high-temperature monoclinic BiPO4: calculated and measured properties

Volume: calculated: r2SCAN+D4 13.35 Å³/atom; DFT-HSE06 13.88 Å³/atom; r2SCAN+rVV10 13.27 Å³/atom; DFT-r2SCAN 13.58 Å³/atom; DFT-PBE 14.16 Å³/atom | lab: 13.44 Å³/atom (diffraction)
Band gap: calculated: DD-r2SCANH with spin-orbit coupling 5.79 eV; DFT-PBE 3.86 eV; GW (G0W0 from r2SCAN) 6.23 eV; DFT-r2SCAN 4.54 eV; DFT-HSE06 5.29 eV; r2SCAN+rVV10 4.45 eV; r2SCAN+D4 4.52 eV; G0W0 with spin-orbit coupling 5.49 eV | lab: 4.2 eV (optical gap, from a Tauc plot for an indirect gap, at an unstated temperature, by diffuse reflectance, on a powder)
Density: calculated: DFT-r2SCAN 6.19 g/cm³; r2SCAN+D4 6.3 g/cm³; DFT-PBE 5.94 g/cm³; r2SCAN+rVV10 6.34 g/cm³; DFT-HSE06 6.06 g/cm³ | lab: 6.323 g/cm³